Compound & Symmetry & System & Method & Remark & Result & observed \\
\hline
AuInSeTe & R3m & - & SevenNet-0 (machine-learned potential) & - & V/N 31.4 Å3/atom & - \\
CsCl-type ZnAg & - & - & PBEsol & - & c44 66.51 GPa; Hill-averaged Poisson ratio 0.392 & C44 = 54.8 GPa (ultrasonic pulse-echo data of Matsuo 1980) \\
GeSi3 & P-4m2 & +2% (100) biaxial strain, out-of-plane dimension fixed & PBEsol & - & E_strain 10.62 meV per atom; average in-plane stress (σxx + σyy)/2 (tensile > 0) 3.978 GPa & - \\
Fe2CuSr3O6 & P4/mmm & - & MACE-MPA-0 (machine-learned potential) & without LO-TO splitting & highest Γ-point phonon frequency 422 cm⁻¹ & - \\
rock-salt BaS & Fm-3m & - & PBEsol & - & V/N 32.2 Å3/atom & volume = 32.58 Å³/atom (diffraction) \\
TaScBO & P-6m2 & - & PBE & - & DOS within ~0.2 eV of EF 0.229 states/eV per atom & - \\
W4Se5Te3 & Cm & - & PBE+D3(BJ) & doubtful: the k-points may have missed a band edge, or a crossing of bands & effective mass of electrons 0.45 m0 & - \\
Al2InAs2Sb & Imm2 & - & LDA & - & bulk modulus B0 63 GPa & - \\
Ta2Nb3N5 & C2/m & - & r²SCAN & - & calculated bandgap energy 0.00 eV & - \\
MgGeN2 & P3m1 & uniaxially strained by +1.5% along [0001] & MACE-MPA-0 (machine-learned potential) & - & V/N 12.6 Å3/atom & - \\
InAl3N4 & I4/mmm & uniaxially strained by -1.2% along [001] & HSE06@PBE & - & calculated minimum direct band gap 4.513 eV & - \\
MnCdSeTe & Cm & - & r²SCAN & - & net magnetic moment μ 0.00 Bohr magnetons per atom & - \\
Hg2ZnTe3 & C2 & +1% uniaxial strain along [100] & r2SCAN+SOC & - & V/N 30.8 Å3/atom & - \\
LiNbO3-type SnMnO3 & - & -4.5% equibiaxial strain in (0001) & PET-OMat-S (machine-learned potential) & - & V/N 11.8 Å3/atom & unstrained SnMnO3 (R-3): volume = 12.02 Å³/atom (diffraction) \\
tetragonal TiBaO3 & - & +0.5% equibiaxial strain in (001) & PBEsol & - & out-of-plane strain normal to (001) -0.638 % & - \\
Ga2In2SSe3 & P3m1 & +1% equibiaxial strain in (0001) & r2SCAN+D3(BJ) & - & V/N 26.5 Å3/atom & - \\